First-principles data

We ran r2SCAN+rVV10 on InAsSe [C2/m, monoclinic] and found that its enthalpy of formation is -0.35 eV per atom.

We ran HSE06 on Sc3IrO6 [R-3] and found that its calculated direct band gap is 3.88 eV, its mass density is 6.03 g cm⁻³ and its energy relative to competing phases is 33 meV per atom.

We ran r2SCAN+rVV10 on KLi2BO3 [Pnma, orthorhombic] and found that its atomic volume is 11.4 Å³/atom. Experiment gives it a volume of 11.82 Å³/atom (diffraction).

We ran r2SCAN on the (10-3) surface plane of Zr6Co2N [P2_1/c, monoclinic] (no spin) and found that its surface energy per unit area is 1.91 J/m^2.

When Cu2ZnGeTeS3 [Cm, monoclinic] is calculated with HSE06, the HSE06 conduction-band complexity factor is 1, the HSE06 electron effective mass along the lightest direction is 0.20 m_0, the HSE06 electron effective mass along the heaviest direction is 0.25 m_0, the minimum vertical separation between the two lowest conduction bands near the CBM (HSE06) is 1.22 eV, the assured electron complexity factor (HSE06) is 0.9 and the assured electron density-of-states effective mass (HSE06) is 0.19 m_0.

When the (02-21) surface of Nb2CuAl3 [R-3m] is calculated with r2SCAN+rVV10, the surface energy per unit area is 2.48 J/m^2.

When ZnBeGe2N4 [Pc, monoclinic] (temperature: 300) is calculated with Boltzmann equation in r2SCAN, the isotropic average of the lattice thermal conductivity at 300 K at the r2SCAN level is 43.1 W m-1 K-1, the minimum principal component of κph(300 K) from the BTE at the r²SCAN level is 40.45 W m-1 K-1, the ratio of κL in the most conductive direction to that in the least conductive at 300 K (Boltzmann transport, r²SCAN) is 1.12, the r2SCAN Boltzmann-equation mean phonon linewidth relative to frequency at 300 K is 0.38 % and the Wigner coherence term as a fraction of the total lattice thermal conductivity at 300 K (r2SCAN, Boltzmann transport) is 0.35 %.

We ran r2SCAN on BiGaSe3 [P2_1/m, monoclinic] and found that its shear elastic modulus is 9 GPa and its E-modulus is 23 GPa.

We ran r2SCAN on K2Hg3Ge2Se8 [Aea2, orthorhombic] and found that its electronic contribution to the dielectric constant from r2SCAN is 5.82.

When PbSe [Pm-3m] is calculated with r2SCAN+rVV10, the enthalpy of formation is -0.43 eV per atom. Measurements on PbSe (Fm-3m) find a formation enthalpy of -24.6 kcal/mol (298 K).

When Au2V2O7 [P-1, triclinic] is calculated with r2SCAN+U, the magnetic moment is 0.00 μ_B/atom.

We ran r2SCAN on the (105) surface of Ta2Ru [I4/mmm] and found that its work function Φ is 4.05 eV.

When the (10-10) surface plane of TlSbF6 [R-3, rhombohedral] is calculated with r2SCAN+rVV10, the surface energy per unit area is 0.24 J/m^2.

We ran AMSET without the carriers' screening of phonons (r2SCAN's bands fitted to HSE06's, with spin-orbit coupling) on ordered MoTe0.5Se1.5 [P3m1, trigonal] and found that its Seebeck coefficient calculated with AMSET at 300 K and a hole concentration of 10¹⁹ cm⁻³ is 366 uV/K, its Fröhlich scattering rate for holes in the pristine material at 300 K is 5.2 per ps and its Fröhlich scattering fraction for holes in the impurity-free crystal at 300 K is 38 %.

We ran r2SCAN+rVV10 on KErTe2 [R-3m] and found that its K0 is 33 GPa.

We ran G0W0 from r2SCAN on Y2TiAl3 [R-3m] and found that its inelastic lifetime τ of 2 eV electrons in the G0W0 approximation is 3.7 fs, its electron λ_inel (2 eV, G₀W₀) is 0.9 nm, its electron λ_inel (5 eV, G₀W₀) is 0.4 nm, its hot-hole lifetime at 2 eV (G0W0) is 3.0 fs and its G0W0 hole inelastic mean free path at 2 eV is 1.3 nm.

When KNi2In9 [P6/mmm, hexagonal] is calculated with r2SCAN, the ratio of the second-largest to the largest principal plasma energy is 0.74, the flat-surface solar absorptance is 32 %, the visible light transmission (VLT) at 200 nm film thickness is 0.00 %, the plasmonic quality factor −ε1/ε2 at 555 nm is 0.49, the 555 nm reflectivity is 66 % and the difference in reflectivity between polarization directions at a wavelength of 555 nm is 13 points.

When Ra2ZrS4 [I4/mmm, tetragonal] is calculated with r2SCAN+rVV10, the mass density is 5.52 g cm⁻³, the energy relative to competing phases is -11 meV per atom and the cohesive energy per atom is 5.28 eV per atom.

When Bi4InSe7 [P-3m1, trigonal] is calculated with G0W0 from r2SCAN, the quasiparticle band narrowing at the Fermi energy (G₀W₀ on top of r²SCAN) is -7 %, the occupied bandwidth from G₀W₀ on top of r²SCAN is 0.57 eV and the Fermi-level renormalisation factor Z from single-shot GW on r²SCAN is 0.722.

When theta-Al2O3 [C2/m, monoclinic] (temperature: 300) is calculated with Boltzmann equation in the hybrid HSE06, the κl,avg (HSE06, T = 300 K) is 36.89 W m-1 K-1, the lowest principal lattice thermal conductivity (LTC) at 300 K from an HSE06 phonon BTE calculation is 27.42 W m-1 K-1, the lattice thermal conductivity anisotropy ratio κ_max/κ_min at 300 K (BTE, HSE06) is 1.78, the average phonon linewidth-to-frequency ratio at 300 K from the Boltzmann transport equation with HSE06 is 0.73 % and the κC/(κP + κC) at 300 K (phonon BTE, HSE06) is 1.22 %. Measurements on Al2O3 (phase not stated) find a thermal conductivity of 0.3 W/(cm K), or 30 W/(m K) (300 K).

When YMgTl [P-62m] is calculated with r2SCAN, the enthalpy of formation is -0.46 eV per atom.

When GaAl2N3 [Cmc21] is calculated with HSE06, the enthalpy of formation is -1.19 eV per atom.

We ran linear response in r2SCAN on Mo7Tc [P4/mmm, tetragonal] and found that its dimensionless e-ph coupling constant is 0.86.

We ran r2SCAN on Ag2HgSnSe2S2 [C2] and found that its magnetic moment is 0.00 μ_B/atom.

We ran r2SCAN on Gd3CdAlS7 [P6_3, hexagonal] and found that its atomic volume is 21.7 Å³/atom.

We ran r2SCAN on the (11-1) surface plane of RbO3 [P2_1/c, monoclinic] and found that its surface energy per unit area is 0.16 J/m^2.

When the (210) surface of B2 FeCo [Pm-3m] is calculated with r2SCAN, the work function Φ is 4.34 eV.

We ran r2SCAN on LuZnAsO [P4/nmm, tetragonal] and found that its phononic thermal conductivity κph parallel to the crystallographic a axis at 300 K from the BTE at the r2SCAN level is 6.11 W m-1 K-1, its lattice thermal cond. κ_latt ∥ b (T = 300 K, r2SCAN, Boltzmann eq.) is 6.11 W m-1 K-1, its κL along c at 300 K (r2SCAN-BTE) is 2.23 W m-1 K-1, its phonon mean-free-path at a normalised accumulated thermal conductivity of 0.5 at 300 K (Peierls–Boltzmann equation, r²SCAN) is 12.5 nm, its lattice contribution to the thermal conductivity at 300 K (directional average, single isotope per element, r2SCAN + BTE) is 4.84 W m-1 K-1 and its four-phonon contribution to the total scattering rate of heat-carrying phonons at 300 K (BTE, r2SCAN) is 9.9 %.

We ran r2SCAN+rVV10 on AgCdAlTe3 [C222_1, orthorhombic] and found that its atomic volume is 31.6 Å³/atom.

When CuHg2AlS4 [I-4, tetragonal] (temperature: 300) is calculated with HSE06, the κL along the highest-κL direction (BTE, HSE06, 300 K) is 1.32 W m-1 K-1, the average isotopically pure lattice thermal conductivity at 300 K (BTE, HSE06) is 1.31 W m-1 K-1, the four-phonon scattering fraction for heat-carrying phonons at 300 K (BTE, HSE06) is 29.5 %, the phonon mean-free-path at a normalised accumulated thermal conductivity of 0.5 at 300 K (Peierls–Boltzmann equation, HSE06) is 74.9 nm, the HSE06 lattice thermal conductivity in the a direction at 300 K from the phonon BTE is 1.32 W m-1 K-1 and the lattice contribution to the thermal conductivity along b at 300 K (Boltzmann transport, HSE06 hybrid functional) is 1.32 W m-1 K-1.

When the (150) surface plane of Zr3GaC [Cmcm, orthorhombic] is calculated with r2SCAN, the surface energy per unit area is 1.98 J/m^2.

We ran HSE06 on corundum-type Mg4Ta2O9 (temperature: 300) and found that its BTE-predicted c-direction phonon thermal conductivity κph at 300 K in HSE06 is 7.93 W m-1 K-1.